- GdIn2O4 [R-3m]: r2SCAN ΔE_f -2.29 eV atom⁻¹
- CoF4Se2Y2 [Cm]: r2SCAN+rVV10 net spin moment 0.00 μB per atom
- alpha-GeSe [Pnma]: r2SCAN+rVV10 calculated minimum direct energy gap 1.03 eV [experiment: smallest direct gap 1.21 eV (orthorhombic layered, 300 K, photoreflectance)]
- Bi3FeO6 [Cmc21]: r2SCAN+U cell volume per atom 15.4 Å³ per atom
- Nb2VO3 [P4/mmm]: r2SCAN+rVV10 (remark: the magnetic order is undecided) largest atomic magnetic moment 1.26 μB, magnetisation μ_0M 0.00 T, modulus of the electron spin polarization P(E_F) 0.00 %, lowest energy among non-FM spin configurations, referenced to FM -1 meV per magnetic atom
- CsMnP [P4/nmm]: r2SCAN+rVV10 density ρ 4.60 g cm⁻³, energy relative to the most stable decomposition products -117 meV per atom, E_coh 3.28 eV atom⁻¹
- LiO4SiV [Cmcm]: HSE06 calculated minimum direct energy gap 3.40 eV
- Ba3SiSe5 [P63mc]: r2SCAN ΔE_f -1.77 eV atom⁻¹